First-principles data

## rhombohedral PdCoSn6 [R-3]
HSE12 results
volume: 23.3 Å³/atom

## YLuAl2O6 [P-3m1]
revTPSS results
volume: 11.4 Å³/atom

## tetragonal CaIn2As [P4/mmm]
DFT-HSE06 results
volume: 25.0 Å³/atom

## Cu2O [Fm-3m]
DFT-r2SCAN results
volume: 11.0 Å³/atom
lab value: Cu2O (Pn-3m): volume = 12.96 Å³/atom (diffraction)

## monoclinic Pb4AsSbBr2 [P2/m]
DFT-r2SCAN results
volume: 32.5 Å³/atom

## rhombohedral PdAgSn6 [R-3]
DFT-PBEsol results
volume: 24.3 Å³/atom

## tetragonal Ni7AlGe2 [I4/mmm]
DFT-PBEsol results
volume: 12.2 Å³/atom

## In2S2Te [R3m], -0.75% uniaxial strain along [0001]
r2SCAN+D3(BJ) results
volume: 25.1 Å³/atom

## In4Te2SeS [R3m]
PET-OMat-S+D3(BJ) (machine-learned potential) results
volume: 31.3 Å³/atom

## monoclinic Cd5HgO6 [C2/m]
DFT-r2SCAN results
volume: 13.4 Å³/atom

## trigonal VMo2Se2Te4 [P3m1]
rVV10 results
volume: 25.4 Å³/atom

## LiLu2NbO6 [P21/c], +0.8% biaxial strain in the (010) plane
r2SCAN+SOC results
volume: 11.7 Å³/atom

## orthorhombic Ta6CN5 [Amm2]
PET-MAD-S 1.6 (machine-learned potential) results
volume: 11.6 Å³/atom

## tetragonal Hf3Si2 [P4/mbm]
MS-B86bl results
volume: 17.9 Å³/atom

## alpha-CO, under 2 GPa
r2SCAN+D3(BJ) results
volume: 16.0 Å³/atom

## monoclinic SrCoInF7 [C2/c]
PBE+U results
volume: 13.8 Å³/atom

## orthorhombic FeNi3Ag [Cmcm]
DFT-PBEsol results
volume: 11.8 Å³/atom

## cubic TiS2 [Fd-3m]
AM05 results
volume: 18.8 Å³/atom
lab value: TiS2 (C2/m): volume = 39.12 Å³/atom (diffraction)

## trigonal Ni5AgIn9 [P31m], ε_biax = +2% in the (0001) plane
MACE-MPA-0 (machine-learned potential) results
volume: 19.6 Å³/atom

## trigonal ScAl6GaP8 [P3m1]
PET-MAD-S 1.6 (machine-learned potential) results
volume: 21.2 Å³/atom

## tetragonal LaOs2Ga2C [P4/mmm]
DFT-PBEsol results
volume: 15.9 Å³/atom

## Au8In [I4/mmm]
PET-OMat-S (machine-learned potential) results
volume: 18.3 Å³/atom

## tetragonal WPd [P4/nmm]
MS-PBEl results
volume: 15.2 Å³/atom

## cubic CTe2 [Pa-3]
rVV10 results
volume: 34.8 Å³/atom

## trigonal LaTaN2O [P3221]
DFT-r2SCAN results
volume: 13.3 Å³/atom

## Ta6W5Nb [Immm], -1.5% biaxial strain in the (001) plane
DFT-r2SCAN results
volume: 16.8 Å³/atom

## tetragonal CoPt2 [I4/mmm], ε_biax = +2% in the (001) plane
MEAM (force field) results
volume: 14.2 Å³/atom

## trigonal CdMg5SSe5 [P3m1]
PET-MAD-S 1.6 (machine-learned potential) results
volume: 26.2 Å³/atom

## thortveitite-type In2Si2O7, +0.8% uniaxial deformation along [001]
DFT-PBEsol results
volume: 12.1 Å³/atom
lab value: unstrained In2Si2O7 (C2/m): volume = 11.89 Å³/atom (300 K, diffraction)

## cubic ordered Mg0.25Cd0.75Po [P-43m]
DFT-PBEsol results
volume: 37.2 Å³/atom

## Au5Ni4 [C2/m]
DFT-PBEsol results
volume: 14.1 Å³/atom

## monoclinic Sr2CaCoS6 [P21/c]
PET-OMat-S (machine-learned potential) results
volume: 22.2 Å³/atom